compound & symmetry & system & theory & remark & result & lab value \\
\hline
HfZrW2Mo2 & Imm2 & - & PET-MAD-S 1.6 (machine-learned potential) & - & volume 18.2 Å^3/atom & - \\
Mg3ScAg4 & Im-3m & - & vdW-DF2 & doubtful: it includes the strain energy of another functional's geometry & formation energy -0.21 eV per atom & - \\
titanium aluminide & P4/nmm & ε_[100] = -1.5%, uniaxial & PBEsol & - & calculated energy band gap 0.00 eV & unstrained TiAl (phase not stated): band gap 0 eV (metallic, no gap) \\
GeSi2 & Imma & - & Tersoff (force field) & - & volume 20.8 Å^3/atom & - \\
ordered Hf2.5Zr2.5Pt3 & Amm2 & - & r²SCAN & - & largest Zr–ligand distance in the first coordination shell 3.455 angstrom & - \\
TaW3S8 & Pmm2 & +2% (010) biaxial strain, out-of-plane dimension fixed & r²SCAN & - & calculated energy band gap 0.00 eV & - \\
Y2Sc5N7 & R-3m & - & LDA & - & formation energy -2.29 eV per atom & - \\
Sr2TiRuO6 & P4/mmm & lattice parameters set to Ba2TiRuO6 values & PBEsol & - & mean nearest-neighbour (NN) spacing 2.131 angstrom; average of the 12 shortest interatomic distances from the Sr site 2.803 angstrom & - \\
ordered Ta0.8Nb0.2N & P-6m2 & - & r²SCAN & - & formation energy -1.36 eV per atom & - \\
SnGeSi & P-3m1 & - & PBEsol & - & calculated energy band gap 0.00 eV & - \\
Ba2ZrTiO6 & Pmm2 & -3% (001) biaxial strain, out-of-plane dimension fixed & PBE & - & calculated energy band gap 2.48 eV & unstrained Ba2ZrTiO6 (alloy, Pm-3m): band gap 3.3 eV (diffuse reflectance) \\
Al8P2As3Sb3 & P3m1 & +2.4% uniaxial strain along [0001] & HSE06@PBE & - & calculated minimum direct energy gap 0.910 eV & - \\